When ZnCuAl4O8 in F-43m, no. 216 is calculated with SevenNet-0 (machine-learned potential), the B0 is 183 GPa.
When the (11-20) surface of SrZn2N2 in P-3m1 (5.4 Å film) is calculated with DFT-PBE, the E_vac − E_CBM is 3.38 eV.
When a neutral V_Rh center in B2 ScRh in Pm-3m, no. 221 (32-atom cell) is calculated with DFT-r2SCAN, the maximum site-projected spin moment is 0.059 μ_B.
When a (100) surface slab of CsHF2 (about 9 Å thick (on the ordered crystal's own axes)) is calculated with DFT-HSE06, the IP is 9.05 eV.
We ran SCAN on Pb2NiWO6 in Fm-3m and found that its volume is 12.3 Å3/atom.
When an InGaPAs(11-20) slab in R3m, no. 160 (10.3 Å film) is calculated with SCAN, the E_vac − E_CBM is 4.07 eV.
When the (001) surface of FeB-type TiSi in Pnma (9.9 Å film) is calculated with RPBE, the density of electronic states g(E) within roughly 0.2 eV on either side of the Fermi level is 0.831 states/eV per atom.
When a neutral Pt_i center in TaPtSe4 in P-3m1, no. 164 (24-atom cell) is calculated with r²SCAN+rVV10, the density of electronic states g(E) within roughly 0.4 eV on either side of the Fermi level is 0.388 states/eV per atom.
When a Ni_Ag center in NaAgSc2Te2Se2 in P4/mmm, no. 123 (1 in 4) is calculated with DFT-PBE, the a-axis length is 5.714 angstrom, the length of lattice vector c is 5.863 angstrom, the average nearest-neighbor distance at the 6-coordinate dopant site is 2.695 angstrom and the per-atom volume change ΔV/V0 is -1.564 %.
When a Ge2Si(001) slab in C2/c, no. 15 (16.2 Å film, hydrogen-capped) is calculated with DFT-PBEsol, the surface energy referenced to the bulk and molecular H2 is 0.245 J/m².
We ran MACE-MPA-0 (machine-learned potential) on a Pb_Al center in Ga2AlN3 in Cmc21, no. 36 (1 in 4) and found that its substitution energy is 5.72 eV.
We ran DFT-HSE06 on a 2D slab of Ga6Te3Se2S (remark: doubtful: it includes the strain energy of another functional's geometry) and found that its alloy formation energy referenced to the corresponding Ga2TeSe and Ga2TeS sheets is -1.906 meV/atom.
When BaPb2Zr2TiO9 in P3m1, no. 156 is calculated with DFT-PBE, the formation energy is -2.70 eV per atom.
We ran SevenNet-0 (machine-learned potential) on a WZrSi2(010) slab in Pmc21, no. 26 (5.0 Å film) and found that its E_surf is 2.00 J/m².
When a Si_In center (site 2 of 3) in ordered Ga0.5In1.5O3 in R3, no. 146 (1 in 12) is calculated with DFT (LDA) (remark: doubtful: it includes the strain energy of another functional's geometry), the substitution energy is -1.85 eV.
We ran GFN1-xTB (tight binding) on ordered WS1.5Se0.5 in P-3m1, no. 164 (remark: doubtful: it relaxed to a cell whose proportions differ from the given one's by over 8%) and found that its computed largest spacing between adjacent energy levels near the Fermi level is 1.223 eV and its computed highest occupied to lowest unoccupied eigenvalue gap is 1.223 eV.
When a 2D slab of Sc2Se2Te in R3m, no. 160 (3 layers) is calculated with r²SCAN+rVV10, the computed direct gap Eg,dir is 1.116 eV.
We ran PET-MAD-S 1.6 (machine-learned potential) on InGaAlP3 in P3m1, no. 156 and found that its isotropic shear modulus μ (Hill approximation) is 40.91 GPa, its VRH-averaged elastic modulus E is 103.5 GPa, its elastic stiffness coefficient c11 is 134.0 GPa, its elastic stiffness coefficient c12 is 45.86 GPa, its elastic stiffness coefficient c13 is 37.34 GPa and its elastic stiffness coefficient c33 is 153.6 GPa.
We ran DFT-r2SCAN on a Na_Hf center in HfMoN2 in P3m1, no. 156 (1 in 9) and found that its density of electronic states g(E) within roughly 0.4 eV on either side of the Fermi level is 0.482 states/eV per atom.
We ran DFT (LDA) on GaP3O9 in Cc, no. 9 (remark: doubtful) and found that its directional harmonic mean hole mass ⟨1/mh*⟩⁻¹ is 4.529 m_e.
When a neutral Te_As center in a sheet of As2Te3 (30-atom cell) is calculated with HSE06@PBE, the computed largest spacing between adjacent energy levels near the Fermi level is 0.963 eV, the computed highest occupied to lowest unoccupied eigenvalue gap is 0.963 eV, the cell spin magnetic moment is 1 μ_B and the maximum site-projected spin moment is 0.203 μ_B.
We ran DFT (LDA) on As substituting for O (next to 2 Al, 1 Cu and 1 In) in Cu2InAlO4 in P2/m (12.5% As) and found that its computed largest spacing between adjacent energy levels near the Fermi level is 0.273 eV and its computed highest occupied to lowest unoccupied eigenvalue gap is 0.000 eV.
We ran DFT (LDA) on ordered TaAs0.5P0.5 in Imm2, no. 44 and found that its density of electronic states g(E) within roughly 0.2 eV on either side of the Fermi level is 0.131 states/eV per atom, its isotropic shear modulus μ (Hill approximation) is 118.4 GPa and its VRH-averaged elastic modulus E is 299.8 GPa.
When SnGe2O6 in C2/c is calculated with vdW-DF-C09, the directional harmonic mean hole mass ⟨1/mh*⟩⁻¹ is 2.646 m_e.
When a neutral V_Mo center in TiMoN2 in P-3m1, no. 164 (36-atom cell) is calculated with DFT-PBEsol, the density of electronic states g(E) within roughly 0.4 eV on either side of the Fermi level is 0.428 states/eV per atom.
When a neutral V_Zr center in baddeleyite (ZrO2) (24-atom cell, O-rich) is calculated with SevenNet-0 (machine-learned potential), the formation energy E_f is 5.61 eV.
When Ga3AlO6 in Cm is calculated with DFT-PBE, the computed largest spacing between adjacent energy levels near the Fermi level is 2.459 eV and the computed highest occupied to lowest unoccupied eigenvalue gap is 2.459 eV. As measured, Al0.5Ga1.5O3 (alloy, monoclinic beta, C2/m) has a band gap of 5.15 eV (film, XPS energy loss onset).
When an ordered In0.5Ga0.5As(11-20) slab in P3m1, no. 156 (8.4 Å film) is calculated with DFT-PBE, the IP is 5.11 eV.
When YRe2 in P63/mmc is calculated with AM05, the density of electronic states g(E) within roughly 0.4 eV on either side of the Fermi level is 0.752 states/eV per atom.
We ran DFT-PBE on a Ca2Pd2Ge(100) slab in Fdd2, no. 43 (9.9 Å film) and found that its density of electronic states g(E) within roughly 0.2 eV on either side of the Fermi level is 0.649 states/eV per atom.
We ran DFT-PBE on a neutral V_O center (next to 3 Al and 1 Mg) in MgZnAl4O8 in F-43m, no. 216 (28-atom cell, from the pure elements) and found that its formation energy E_f is 6.62 eV.
When I substituting for S in Sn2PtSSe5 in P3m1 (1 in 4) is calculated with MACE-MPA-0 (machine-learned potential) (remark: doubtful: it includes the strain energy of another functional's geometry), the substitution energy is 0.03 eV.